First-principles data

## Hf3ZrS5Se3 (Pm)
GLLB-SC results
remark: doubtful
electron band mass: 0.53 m_0

## CrSBr (No. 59), spins ferromagnetic
GGA-PBEsol results
maximum local spin moment: 2.738 μ_B
experiment: CrSBr (orthorhombic FeOCl-type, Pmmn): ordered moment 3.09 μB (for Cr, 1.8 K, neutron powder diffraction)

## anatase-type SnO2 (I41/amd)
MACE-MPA-0 (machine-learned potential) results
formation enthalpy: -1.75 eV atom⁻¹
experiment: SnO2 (tetragonal, P42/mnm): formation enthalpy -1.995 eV/atom (298.15 K)

## Ni2MnGa (No. 225), +4.5% biaxial strain in the (111) plane
MACE-MPA-0 (machine-learned potential) results
atomic volume: 13.2 A^3/atom

## CSi3 (No. 156)
TPSS results
DOS within ~0.2 eV of EF: 0.146 states/eV per atom

## InNbC2 (P63mc)
GGA-PBEsol results
remark: doubtful
static dielectric constant ε0: 25.9

## AlB3N4 (No. 156), -1% biaxial strain in the (11-20) plane
GW (G0W0@PBE) results
calculated smallest direct gap: 6.676 eV

## WMo3S8 (No. 44), -2% biaxial strain in the (010) plane
vdW-DF-C09 results
remark: doubtful
electron band mass: 0.49 m_0

## PtNi4CuAl6 (Pm)
GGA-PBEsol results
calculated E_gap: 0.00 eV

## 3C-SiC (F-43m)
r²SCAN results
electron band mass: 0.29 m_0
experiment: electron mass 0.31 m_e (zincblende)

## In2PBi (No. 160), -1.6% uniaxial strain along [11-20]
PET-MAD-S 1.6 (machine-learned potential) results
atomic volume: 31.4 A^3/atom

## RuPt2 (Immm)
PET-OMat-S (machine-learned potential) results
atomic volume: 14.9 A^3/atom